Calculated properties

Compound, Symmetry, Functional, Remark, Result, expt.
Y2Mg6S9, P-31m, PBE, -, net magnetic moment μ 0.00 μ_B/atom, -
Cr2F6Rb, #19, r2SCAN+U, -, atomic volume 17.1 Å3/atom, -
BaNi2O4Sr, #12, r²SCAN, -, atomic volume 15.3 Å3/atom, -
Ca3Na2Sb4, #4, r2SCAN+rVV10, -, net magnetic moment μ 0.00 μ_B/atom, -
N2NbSc, #160, r²SCAN, -, formation energy from the elements -1.76 eV/atom, -
ZnGaSbTe, P3m1, r2SCAN+rVV10, -, computed electronic band gap 0.50 eV, -
RbCr(CO3)(OH)2, #63, r2SCAN+U, -, atomic volume 11.7 Å3/atom, -
Be2Pd5Tl, #123, r²SCAN, -, shear modulus G 53 GPa; Young's modulus of elasticity 144 GPa, -
AcBi2NiO9Re, #33, r2SCAN+U, -, atomic volume 13.9 Å3/atom, -
KLiSc2Te4, #166, HSE06, -, computed smallest valence-to-conduction band separation at the same k-point 2.15 eV, -
Li3Ni4O8, #5, r2SCAN+U, the magnetic order is undecided, maximum magnetic moment on an individual atom 0.96 μ_B; μ0M 0.09 T; magnetic energy difference ΔE = E_other − EFM (lowest-energy other order) -4 meV per magnetic atom, -
lead ferrotantalate (Pb2FeTaO6), #160, r2SCAN+U, -, ρ 9.51 g/cm3; energy relative to competing phases 36 meV per atom, -
strontium copper tellurate (Sr2CuTeO6), #87, r2SCAN+rVV10, -, atomic volume 12.4 Å3/atom, volume 12.49 Å³/atom (diffraction)
CrF4Li2, #124, r2SCAN+U, -, ρ 2.37 g/cm3, -
CdCsCu3F12, #198, r²SCAN, -, ρ 3.92 g/cm3; energy relative to competing phases 16 meV per atom; E_coh 3.40 eV/atom, -
Cu2KNaO4, #10, r2SCAN+rVV10, -, shear modulus G 21 GPa; Young's modulus of elasticity 58 GPa, -